Simulation summary

| crystal | space group | functional | remark | result | experimental value |
|---|---|---|---|---|---|
| ZrTaSiGe | Pmm2 | PET-OMat-S (machine-learned potential) | - | Hill shear modulus 40.74 GPa; Hill-averaged Young's modulus 111.2 GPa; Poisson's ratio from the Hill-averaged bulk and shear moduli 0.364; longitudinal wave speed c<sub>L</sub> in a polycrystal 4.658 km s⁻¹; polycrystalline shear wave velocity 2.152 km s⁻¹; Θ<sub>D</sub> (elastic) 277.5 K | - |
| orthorhombic Sn<sub>3</sub>PbGe<sub>4</sub> | Amm2 | SevenNet-0 (machine-learned potential) | - | Hill shear modulus 10.31 GPa; Hill-averaged Young's modulus 28.58 GPa | - |
| monoclinic Mn<sub>3</sub>VO<sub>8</sub> | C2/m | PET-OMat-S (machine-learned potential) | - | Hill shear modulus 97.54 GPa; Hill-averaged Young's modulus 248.2 GPa | - |
| Mg2CdZn3Te6 | P3m1 | MACE-MPA-0 (machine-learned potential) | - | Hill shear modulus 15.89 GPa; Hill-averaged Young's modulus 42.07 GPa; elastic constant C<sub>11</sub> 62.20 GPa; elastic constant C<sub>12</sub> 31.84 GPa; elastic constant C<sub>13</sub> 23.82 GPa; elastic constant C<sub>33</sub> 75.16 GPa | - |
| Ga3SbAs2 | P3m1 | PET-OMat-S (machine-learned potential) | - | Hill shear modulus 32.82 GPa; Hill-averaged Young's modulus 81.46 GPa; elastic constant C<sub>11</sub> 99.63 GPa; elastic constant C<sub>12</sub> 30.64 GPa; elastic constant C<sub>13</sub> 25.23 GPa; elastic constant C<sub>33</sub> 110.4 GPa | - |
| tetragonal LiPSe<sub>2</sub> | P4/mmm | PET-OMat-S (machine-learned potential) | - | Hill shear modulus 28.57 GPa; Hill-averaged Young's modulus 74.94 GPa; ΔE relative to Cc 172.4 meV/atom; Poisson's ratio from the Hill-averaged bulk and shear moduli 0.312; longitudinal wave speed c<sub>L</sub> in a polycrystal 4.832 km s⁻¹; polycrystalline shear wave velocity 2.527 km s⁻¹ | - |
| Na6InAuS4 | R-3 | PET-OMat-S (machine-learned potential) | - | Hill shear modulus 6.75 GPa; Hill-averaged Young's modulus 18.27 GPa; elastic constant C<sub>11</sub> 27.14 GPa; elastic constant C<sub>12</sub> 15.16 GPa; elastic constant C<sub>13</sub> 13.56 GPa; elastic constant C<sub>33</sub> 54.58 GPa | - |
| BaSrZr2O6 | Amm2 | rigid-ion Morse (force field) | doubtful | Hill shear modulus 101.7 GPa; Hill-averaged Young's modulus 256.9 GPa; Poisson's ratio from the Hill-averaged bulk and shear moduli 0.263; longitudinal wave speed c<sub>L</sub> in a polycrystal 7.428 km s⁻¹; polycrystalline shear wave velocity 4.211 km s⁻¹; Θ<sub>D</sub> (elastic) 570.7 K | - |
| orthorhombic ordered Cd<sub>0.2</sub>Hg<sub>0.4</sub>Zn<sub>0.4</sub>Te | Imm2 | GGA-PBEsol | - | Hill shear modulus 17.04 GPa; Hill-averaged Young's modulus 45.36 GPa; Poisson's ratio from the Hill-averaged bulk and shear moduli 0.331; longitudinal wave speed c<sub>L</sub> in a polycrystal 3.170 km s⁻¹; polycrystalline shear wave velocity 1.593 km s⁻¹; Θ<sub>D</sub> (elastic) 168.0 K | - |
| diamond cubic Si | - | GGA-PBE | - | Hill shear modulus 62.11 GPa; Hill-averaged Young's modulus 151.1 GPa; elastic constant C<sub>11</sub> 152.5 GPa; elastic constant C<sub>12</sub> 56.69 GPa; elastic constant C<sub>44</sub> 73.89 GPa | shear modulus = 67 GPa (polycrystal, 298 K), Young's modulus = 160 GPa (diamond), C11 = 166 GPa (diamond, ultrasonic wave propagation), C12 = 65 GPa (cubic, single crystal), C44 = 79.62 GPa (diamond, 298 K, p-type, 410 ohm cm, ultrasound) |
| wurtzite AlP | P6<sub>3</sub>mc | WC | - | Hill shear modulus 44.13 GPa; Hill-averaged Young's modulus 113.3 GPa; elastic constant C<sub>11</sub> 152.4 GPa; elastic constant C<sub>12</sub> 61.51 GPa; elastic constant C<sub>13</sub> 46.22 GPa | - |
| SnSi3 | Cmcm | r²SCAN | - | Hill shear modulus 52.94 GPa; Hill-averaged Young's modulus 129.6 GPa; Poisson's ratio from the Hill-averaged bulk and shear moduli 0.224; Vickers hardness predicted by an empirical model 7.994 GPa; longitudinal wave speed c<sub>L</sub> in a polycrystal 6.430 km s⁻¹ | - |
| monoclinic ordered Mg<sub>0.375</sub>Zn<sub>0.625</sub>Te | Pm | PET-MAD-S 1.6 (machine-learned potential) | - | Hill shear modulus 18.40 GPa; Hill-averaged Young's modulus 48.11 GPa; total energy minus that of the Pmm2 configuration in which 54% of pairs are unlike -1.828 meV/atom; Poisson's ratio from the Hill-averaged bulk and shear moduli 0.307; longitudinal wave speed c<sub>L</sub> in a polycrystal 3.692 km s⁻¹; polycrystalline shear wave velocity 1.947 km s⁻¹ | - |
| zinc-blende Si<sub>0.5</sub>Ge<sub>0.5</sub> | F-43m | GFN1-xTB (tight binding) | - | Hill shear modulus 39.21 GPa; Hill-averaged Young's modulus 100.4 GPa; elastic constant C<sub>11</sub> 114.5 GPa; elastic constant C<sub>12</sub> 57.30 GPa; elastic constant C<sub>44</sub> 48.44 GPa | - |
| orthorhombic CsGeClI<sub>2</sub> | Pmmm | PET-OMat-S (machine-learned potential) | - | Hill shear modulus 8.73 GPa; Hill-averaged Young's modulus 22.47 GPa; Poisson's ratio from the Hill-averaged bulk and shear moduli 0.287; longitudinal wave speed c<sub>L</sub> in a polycrystal 2.643 km s⁻¹; polycrystalline shear wave velocity 1.444 km s⁻¹; Θ<sub>D</sub> (elastic) 141.1 K | - |
| monoclinic Cu<sub>2</sub>AgIr | P2/m | PET-OMat-S (machine-learned potential) | - | Hill shear modulus 52.99 GPa; Hill-averaged Young's modulus 143.7 GPa; Poisson's ratio from the Hill-averaged bulk and shear moduli 0.356; longitudinal wave speed c<sub>L</sub> in a polycrystal 4.335 km s⁻¹; polycrystalline shear wave velocity 2.052 km s⁻¹; Θ<sub>D</sub> (elastic) 284.6 K | - |